DFT results

Calculations on B20 PdAl with HSE12s+SOC yield a V/N of 14.3 Å³/atom.
Calculations on ordered AlP0.6Sb0.4 (R3m) with revTPSS (remark: doubtful: it includes the strain energy of another functional's geometry) yield a ΔE_f of -0.31 eV per atom.
With MACE-MPA-0 (machine-learned potential), we obtain for Cd2SnPbGe2P2As2 (P1) ((100) in-plane biaxial strain of -0.8%) a wavenumber of the lowest-lying optical phonon at the Brillouin zone centre (negative if imaginary) of 28.65 cm-1.
Calculations on LaPdPb2Si (I4mm) with r2SCAN+rVV10+SOC yield a V/N of 24.2 Å³/atom.
Calculations on SrZrO2Se (P4mm) with r2SCAN (remark: doubtful) yield a m_h* (harmonic average over directions) of 0.988 mₑ.
With r2SCANh, we obtain for Li2NbPO6 (R-3) a computed smallest valence-to-conduction band gap at the same k-point of 4.629 eV.
Calculations on ordered Ga0.625In0.375P (P3m1) with GFN1-xTB (tight binding) yield a wavenumber of the lowest-lying optical phonon at the Brillouin zone centre (negative if imaginary) of 28.75 cm-1.
With HSE06, we obtain for SrPt2Al9 (P6/mmm) a V/N of 19.2 Å³/atom.
Calculations on Sb3S2 (I4/mmm) with r2SCAN+rVV10 yield a ΔE_f of 0.14 eV per atom.
Calculations on CuAl2Se3Cl (Cm) with SevenNet-0 (machine-learned potential) yield a ΔE_f of -0.87 eV per atom.
With LDA, we obtain for ZrNb5 (Cmmm) a V/N of 17.6 Å³/atom.
With LDA, we obtain for Ni2CuAl2 (P3m1) a V/N of 12.6 Å³/atom.
Calculations on CaRu2P2 (I4/mmm) with PBEsol yield a wavenumber of the lowest-lying optical phonon at the Brillouin zone centre (negative if imaginary) of 163.7 cm-1.
Calculations on CaSn2S3 (I4/mmm) (+1% uniaxial strain along [100]) with r2SCAN yield a V/N of 24.3 Å³/atom.
Calculations on ordered Si0.5Ge0.5 (P-6m2) (at 6 GPa) with PET-OMat-S (machine-learned potential) yield a V/N of 20.5 Å³/atom.
With r2SCAN-L, we obtain for zinc-blende cadmium sulfide a V/N of 25.6 Å³/atom. In experiments on CdS (F-43m), the volume is 24.81 Å³/atom (diffraction).